DFT results

Q: What does PET-OMat-S (machine-learned potential) give for Co8Fe4Si3Ge [Pm-3m]?
A: The ΔEf is -0.32 eV atom⁻¹.

Q: What does DFT (PBEsol) give for a neutral oxygen interstitial in copper trifluoride [P6_322] (24-site supercell, μ_Cu at the Cu-rich limit) (remark: doubtful)?
A: The defect formation enthalpy ΔHf is 1.65 eV.

Task: estimate the SCAN+rVV10 result for K3Cs3H4F2 [C2].
Answer: ΔEf -1.15 eV atom⁻¹

Q: What does revTPSS give for titanium orthosilicate [Pmmm]?
A: The ΔEf is -2.78 eV atom⁻¹.

Task: estimate the RPA@r2SCAN result for AlMo2SiGe2 [Amm2].
Answer: MoAlGe–MoSiGe mixing energy (I4mm endmembers as reference) -4.104 meV atom⁻¹

Q: What does HSE06 hybrid DFT give for the (110) surface plane of TlPS3 [Immm] (film 5.1 angstroms in thickness)?
A: The ionisation energy is 6.30 eV.

Task: estimate the evGW0@r2SCAN result for a titanium dopant on a strontium site in strontium hafnium oxide [Pnma] (on 1 of 8 sublattice sites).
Answer: calculated largest spacing between adjacent energy levels near the Fermi level 3.213 eV and calculated energy gap between occupied and unoccupied states 2.572 eV
Experiment gives SrHfO3 (Pnma) a band gap of 6.1 eV (film, spectroscopic ellipsometry).

Task: estimate the PET-MAD-S 1.6 (machine-learned potential) result for Ni2YLaO5 [Pm].
Answer: average volume per atom 12.3 Å³ per atom

Q: What does r2SCAN meta-GGA give for Mg2Al3InTe8 [Pm]?
A: The average volume per atom is 33.6 Å³ per atom.

Q: What does r2SCAN meta-GGA give for the (11-20) surface plane of AlRu4Ta2Ti [R-3m] (film 10.9 angstroms in thickness)?
A: The γ_surf is 2.60 J/m2.

Task: estimate the DFT (PBEsol) result for Co4Rh7RuMo4 [Fmm2].
Answer: mean nearest-neighbour (NN) distance of rhodium for a coordination number of 12 2.648 Å

Task: estimate the PET-OMAD-S (machine-learned potential) result for AuPd3P8 [R-3].
Answer: B0 144 GPa